| formula | space group | system | experiment | method | remark | result |
|---|---|---|---|---|---|---|
| Bi2 Ca1 Se4 | R-3m, No. 166 | - | - | vdW-DF3-opt2 | - | total magnetic moment per atom 0.00 μB/atom |
| (111) B2 Nb3 surface | P4/mbm, No. 127 | - | - | r²SCAN | - | surface energy 3.17 J/m^2 |
| Dy3 O3 Sb1 | C2/m, No. 12 | - | - | r2SCAN+rVV10 | - | electron band mass 2.57 m₀ |
| Ag1 Ga1 S1 Te1 | Cc, No. 9 | - | - | HSEsol | - | calculated min. direct gap 1.57 eV; calculated energy gap including spin-orbit interaction 1.50 eV; calculated density 5.60 g/cm^3; ΔE vs. competing phases 29 meV per atom |
| (001) Ca2 O4 Zr1 surface | Pbca, No. 61 | - | - | r²SCAN | - | surface energy 0.99 J/m^2 |
| Al1 In1 O4 Zn1 | Cmcm, No. 63 | molybdenum at the indium position | - | the study of a defect in HSE06 (with r2SCAN's lattice and size correction) | - | donor level below the CBM (HSE06) 0.73 eV; deepest defect transition level measured from the nearer of the VBM and CBM (HSE06) 1.37 eV |
| V4W3Al | Pmmm | (001) surface | - | r²SCAN | on the VW side of (001), with the saddle 0.39 eV below the gas | dissociative adsorption barrier of gas-phase H2O (r2SCAN) 0.00 eV |
| Cu1 Ta2 Te4 | C2/m, No. 12 | - | - | r²SCAN | - | total magnetic moment per atom 0.00 μB/atom |
| N4 W1 Zn3 | Pmn21, No. 31 | - | band gap 4.0 eV (powder, diffuse reflectance) | r2SCANh | - | calculated min. direct gap 3.97 eV; calculated energy gap including spin-orbit interaction 3.76 eV; calculated density 7.45 g/cm^3; ΔE vs. competing phases -186 meV per atom |
| F1 K1 O10 Si4 Sr2 | P-1, No. 2 | - | - | r²SCAN | - | bulk modulus K 69 GPa |
| (105) N5 Ti4 Y1 surface | Immm, No. 71 | - | - | r²SCAN | - | surface energy 1.15 J/m^2 |
| Ir1 Mn3 Sc2 | C2/m, No. 12 | - | - | r²SCAN | - | bulk modulus K 102 GPa |